Calculations on Na2Se5 [C2/m] with LDA+SOC yield a computed energy gap of 0.24 eV.
Calculations on OsGa2 [Fddd] with PET-OMAD-S (machine-learned potential) yield a Hill shear modulus of 81.72 GPa, a VRH Young's modulus of 213.2 GPa, a Voigt-Reuss-Hill Poisson ratio ν_VRH of 0.304, a polycrystalline P-wave velocity of 4.724 km/s, an isotropic aggregate VS of 2.506 km/s and a Debye characteristic temperature from elastic data of 345.8 K.
Calculations on Cu3P [Pm-3m] with PBEsol (remark: doubtful: the cell is unstable against strain in DFT) yield a C11 of 195.5 GPa, a C12 of 10.92 GPa and a C44 of -5.47 GPa.
Calculations on LuFe2O4 [R-3m] with rev-vdW-DF2 yield a total magnetic moment per atom of 1.29 μB/atom. When LuFe2O4 (R-3m) is measured, the net moment is 0.414 μB/atom (a saturated moment, from the magnetisation).
With HSE06, we obtain for In2AlPAs2 [Pm] (+2% uniaxial strain along [001]) a computed energy gap of 0.92 eV.
Calculations on In7GaSe4S4 [P3m1] (at 2 GPa) with GW (G₀W₀@PBEsol) yield a computed energy gap of 1.29 eV.
With optB86b-vdW, we obtain for ZrZnPbAl [Pmmm] a DOS within ~0.2 eV of EF of 0.472 states/eV per atom.
Calculations on Ta3N5 [Cmcm] (+6.75% shear strain between [001] and [010]) with PET-OMat-S+D3(BJ) (machine-learned potential) yield an elastic strain energy of 21.89 meV per atom and a τ of 8.119 GPa.